Compound  Symmetry  Case  Method  Remark  Result  expt.
ScPt2Zn  P4/mmm  -  GGA-PBEsol  without LO-TO splitting  maximum zone-center phonon frequency (no LO-TO splitting) 296 cm⁻¹  -
Ta2GaGe  R3m  -  HSE06  -  E_f -0.11 eV/atom  -
NaLi3Be2S4  Cm  at p = 4 GPa  DSH  -  calculated band-gap energy 5.99 eV  -
ordered GaP0.5Sb0.5  R3m  -  r²SCAN  -  frequency of the lowest Γ-point optical mode (negative values denote imaginary frequencies) 60.86 cm⁻¹; lattice thermal conductivity (κ_xx + κ_yy + κ_zz)/3 at 300 K 24.83 W m⁻¹ K⁻¹; phonon thermal conductivity perpendicular to the c-axis at 300 K 25.83 W m⁻¹ K⁻¹; c-axis component of the lattice thermal conductivity tensor at 300 K 22.81 W m⁻¹ K⁻¹; orientation-averaged phonon thermal conductivity at 300 K for isotopically pure material 25.58 W m⁻¹ K⁻¹  -
MnFe2  Cmcm  +1.2% (100) biaxial strain  MEAM (force field)  without LO-TO splitting  maximum zone-center phonon frequency (no LO-TO splitting) 238 cm⁻¹  -
Ti2Ga  Immm  -  GGA-PBEsol  -  average volume per atom 15.7 Å³/atom  Ti2Ga (P63/mmc): volume 16.15 Å³/atom (diffraction)
AuAs  P4/nmm  -  MS-PBEl  doubtful  N(E) within ~0.2 eV of E_F 0.283 states/eV per atom; average v_F 6.913 10⁵ m/s  -
BaB2SiS6  P1  -  GGA-PBEsol  -  frequency of the lowest Γ-point optical mode (negative values denote imaginary frequencies) 80.74 cm⁻¹; average high-frequency dielectric constant 6.220; directionally averaged long-wavelength refractive index 2.494  -